compound & space group & system & theory & remark & result & experiment \\
\hline
tetragonal As1 K1 Mg1 & P4/nmm, no. 129 & (100) face, 9.2-Å-thick slab & RPBE & - & ionization energy 3.11 eV & - \\
hcp Pt & - & (11$\bar{2}$0) face, 8.3-Å-thick slab & PBE & - & work function 5.29 eV & Pt (Fm-3m): work function = 5.32 eV (effective work function) \\
rhombohedral As2 In5 Sb3 & R3m, no. 160 & - & PBE+D3(BJ) & doubtful & density of states within about 0.4 eV of the Fermi level 0.064 states/eV per atom & - \\
MgCuP & Pnma & neutral P-on-Cu antisite, 24-atom cell & PBEsol & - & computed gap between filled and empty levels 0.000 eV & - \\
tetragonal Ag3 Li1 & I4/mmm, no. 139 & - & PET-OMAD-S (machine-learned potential) & - & formation energy -0.13 eV per atom & - \\
monoclinic Al5 Co1 & P2/m, no. 10 & (001) face, 19.4-Å-thick slab & r2SCAN & doubtful: it includes the strain energy of another functional's geometry & surface energy 1.08 J/m² & - \\
2H-SiC & - & (11$\bar{2}$0) face, 7.7 Å thick hydrogen-passivated film & HSE06@PBE & - & electron affinity 1.74 eV & - \\
chalcopyrite AgInTe$_{2}$ & - & - & WC & - & volume 33.7 Å³ per atom & volume = 33.02 Å³/atom (diffraction) \\
tetragonal As1 Cu1 Si1 Zr1 & P4/nmm, no. 129 & (100) face, 5.5-Å-thick slab & r2SCAN & - & work function 4.67 eV & - \\
tetragonal C2 Ta1 Ti1 & P4/mmm, no. 123 & (110) face, 6.6-Å-thick slab & PBEsol & - & density of states within about 0.2 eV of the Fermi level 0.275 states/eV per atom & - \\
As2S3 & - & neutral S vacancy (site 1 of 6) in a sheet, 20-atom cell, S-rich & vdW-DF-cx & doubtful: it includes the strain energy of another functional's geometry & formation energy 0.47 eV & - \\
Al3 B1 N4 & - & ultrathin sheet & PBE & - & electron affinity 2.43 eV & - \\